Computed values

crystal & symmetry & system & measured & functional & result \\
\hline
NaLi5S3 & Imm2 & - & - & r2SCAN+rVV10 & net magnetic moment 0.0 μB per atom \\
Be2SiO4 & I-4 & (100) surface & - & DFT (r2SCAN) & surface energy 1.2 J/m² \\
LaZnO2 & P-1 & - & - & DFT (r2SCAN) & density 5.45 g/cm³; energy above competing phases 142 meV/atom; cohesive energy 5.34 eV/atom \\
α-AgSbS2 & C2/c & - & band gap 1.7 eV (miargyrite) & hybrid DFT (HSE06) & calculated band gap 2.1 eV \\
CeTm2O4 & R-3m & - & - & r2SCAN+U & density 9.37 g/cm³; energy above competing phases 59 meV/atom; states at Fermi level 0.15 per eV per atom \\
Y2Co3Ni & R-3m & - & - & DFT (r2SCAN) & formation energy -0.2 eV per atom \\
Sc2Co3Si(10-12) surface & P63/mmc & non-spin-polarized & - & DFT (PBEsol) & work function 3.4 eV \\
NaGaAl2As2Se2 & P-4m2 & light: 520, lifetime: 1, gap: HSE06, bands: semilocal & - & HSE06, with r2SCAN's spin-orbit correction & calculated band gap in the cell 2.06 eV \\
Sc2MoN & Pmm2 & - & - & DFT (r2SCAN) & formation energy -1.1 eV per atom \\
Y2O3 & P63/mmc & - & Y2O3 (Ia-3): electronic permittivity 3.72 (square of refractive index) & DFT (r2SCAN) & electronic permittivity by r2SCAN 3.76 \\
AlBO3 & I-4m2 & - & AlBO3 (R-3c): bulk modulus 207.2 GPa (synchrotron powder XRD in a diamond anvil cell at room temperature) & DFT (r2SCAN) & bulk modulus 293 GPa \\
SrCuMn2O5 & P2/c & - & - & r2SCAN+U & formation energy -2.0 eV per atom \\